Simulation summary

Calculations on a thin film exposing the (10-10) face of Ba$_{3}$Na$_{3}$AsSb$_{2}$ (thickness t ≈ 7 Å (ordered-cell indices), Sr substitution at the outermost Ba sites) with HSE12 yield a theoretical E$_{g}$^dir of 0.745 eV.
Calculations on a (010) slab of orthorhombic ZnSe (#59) (film 12.3 angstroms in thickness) with HSE12s yield a theoretical E$_{g}$^dir of 2.833 eV. In the lab, bulk ZnSe (F-43m) shows a band gap of 2.69 eV.
With HSE12, we obtain for a (110) slab of orthorhombic ZnCd$_{2}$Se$_{3}$ (#36) (film 8.2 angstroms in thickness) a theoretical E$_{g}$^dir of 2.919 eV. In the lab, bulk ZnCd2Se3 (alloy, P63mc) shows a band gap of 1.99 eV (295 K, photoluminescence).
With SCAN, we obtain for the (110) surface of RbAuC2 (P4/mmm) (9.5 Å film) a theoretical E$_{g}$^dir of 2.232 eV.
Calculations on a (10-10) slab of hexagonal Al$_{2}$GaAs$_{3}$ (#186) (film 10.4 angstroms in thickness) with GW (G0W0 from r²SCAN) yield a theoretical E$_{g}$^dir of 2.326 eV.
Calculations on the (010) surface of GaAl2P2Sb (Cm) (10.0 Å film) with r²SCAN+SOC yield a theoretical E$_{g}$^dir of 1.259 eV.
Calculations on a (11-20) slab of rhombohedral In$_{2}$Cd$_{2}$O$_{5}$ (#160) (film 3.5 angstroms in thickness) with DFT-HSE06 yield a theoretical E$_{g}$^dir of 2.221 eV.
Calculations on tetragonal MgRb$_{2}$Cl$_{2}$I$_{2}$ (#139) with DFT-HSE06 yield a theoretical E$_{g}$^dir of 4.620 eV and a reciprocal of the direction-averaged inverse hole effective mass of 1.116 mₑ.
Calculations on orthorhombic ZnBaO$_{2}$ (#33) with DFT (LDA) yield a theoretical E$_{g}$^dir of 2.182 eV.
Calculations on a (11-20) slab of trigonal K$_{6}$O$_{2}$Se (#162) (film 3.4 angstroms in thickness) with DFT-HSE06 yield a theoretical E$_{g}$^dir of 1.648 eV.
With DFT-r2SCAN, we obtain for a (100) slab of Rh2O3(II)-type Ga$_{2}$O$_{3}$ (film 11.0 angstroms in thickness) a theoretical E$_{g}$^dir of 2.986 eV. In the lab, bulk Ga2O3 (β, monoclinic, C2/m) shows a smallest direct gap of 4.76 eV.
With DFT-HSE06, we obtain for a (100) slab of orthorhombic SrBaSi (#62) (film 4.2 angstroms in thickness) a theoretical E$_{g}$^dir of 0.542 eV.
Calculations on a free-standing 2D crystal of monoclinic Pt$_{4}$ZrS$_{5}$Se$_{5}$ (#8) (number of layers: 1) with HISS+SOC yield a theoretical E$_{g}$^dir of 2.170 eV.
With DFT-HSE06, we obtain for the (101) surface of Sr3Ga2O6 (I4/mmm) (7.6 Å film) a theoretical E$_{g}$^dir of 3.542 eV.
With DFT-HSE06, we obtain for a (100) slab of tetragonal MgLiFrTe$_{2}$ (#119) (film 13.9 angstroms in thickness) a theoretical E$_{g}$^dir of 2.612 eV.
Calculations on the (100) surface of Ga5As2Sb3 (I-4m2) (8.4 Å film) with GAM yield a theoretical E$_{g}$^dir of 0.594 eV.